First-principles data

formula  functional  lattice parameter a [Å]  lattice parameter c [Å]  experimental value
L10 NiFe  DFT-PBEsol  2.468  3.533  a = 2.533, c = 3.582 Å (diffraction)